We ran hybrid DFT (HSE06) on Cs2CuAuH6 in I4/mmm and found that its calculated Eg (direct) is 3.18 eV.
When Lu2CuNbO6 in Pnnm is calculated with DFT (r2SCAN), the calculated Eg (direct) is 1.88 eV.
We ran hybrid DFT (HSE06) on Ga4SeS3 in P3m1 and found that its calculated Eg (direct) is 2.46 eV.
We ran hybrid DFT (HSE06) on PtBS in P21/c and found that its calculated Eg (direct) is 1.24 eV.
When BiCdO2I in P4mm is calculated with r2SCAN+rVV10, the calculated Eg (direct) is 2.53 eV. As measured, BiCdO2I (alloy, I4/mmm) has a band gap of 2.52 eV (nanostructure, optical absorption edge).
We ran hybrid DFT (HSE06) on manganese sulfide (MnS) in P63mc and found that its calculated Eg (direct) is 4.02 eV and its density is 3.25 g cm⁻³. When it is measured, the density is 3.248 g/cm³ (wurtzite).
When chalcopyrite CuInSe2 in I-42d is calculated with hybrid DFT (HSE06), the calculated Eg (direct) is 0.84 eV and the density is 5.61 g cm⁻³. Experimentally, it has a band gap of 1.0 eV (chalcopyrite, direct) and a density of 5.77 g/cm³ (chalcopyrite).
We ran hybrid DFT (HSE06) on beta-antimony tetroxide in C2/c and found that its calculated Eg (direct) is 3.66 eV. Experiment gives SbO2 (Pna21) a band gap of 3.26 eV (powder, UV-vis absorption at room temperature).
We ran DFT (r2SCAN) on LiCaVO4 in Imma and found that its calculated Eg (direct) is 3.93 eV.
We ran hybrid DFT (HSE06) on Rb2AgNbSe4 in Fddd and found that its calculated Eg (direct) is 2.65 eV.
We ran hybrid DFT (HSE06) on YSiTe3 in R-3 and found that its calculated Eg (direct) is 1.83 eV.
When CaZnNH in P3m1 is calculated with DFT (r2SCAN), the calculated Eg (direct) is 2.23 eV.
We ran hybrid DFT (HSE06) on LaLuSe3 in Cmcm and found that its calculated Eg (direct) is 1.68 eV.
When Rb2(OH)2·H2O in Imm2 is calculated with hybrid DFT (HSE06), the calculated Eg (direct) is 5.64 eV.
When Mn7Cl12 in P1 is calculated with DFT (r2SCAN), the calculated Eg (direct) is 1.76 eV.
We ran HSE06+D3 on RbLa2I5 in I4/mcm and found that its calculated Eg (direct) is 0.79 eV, its density is 5.80 g cm⁻³ and its decomposition energy (negative if stable) is 37 meV/atom.